Calculated properties

## α-cristobalite GeO$_2$ (P4$_1$2$_1$2), -1.5% biaxial strain parallel to (100)
HSE results
calculated minimum vertical band gap: 5.462 eV
experimental value: unstrained GeO2 (rutile, P42/mnm): band gap 4.68 eV (10 K, optical absorption)